According to DFT (PBE), ScTlS₂ (P6₃/mmc, no. 194) (ε_biax = +2.4% in the (101̄0) plane) (remark: doubtful) has a static permittivity of 46. Experiment gives InN (P63mc) a volume of 15.39 Å³/atom (diffraction). At the SevenNet-l3i5 (machine-learned potential) level, zincblende indium nitride shows a volume of 16 Å³ per atom.